## InVO4 [Cmcm]
HSE06+D3 results
volume per atom: 13.2 Å^3/atom
expt.: volume = 13.53 Å³/atom (diffraction)

## CaGeO3 perovskite [Pnma]
B3LYP results
volume per atom: 10.6 Å^3/atom
expt.: volume = 10.32 Å³/atom (diffraction)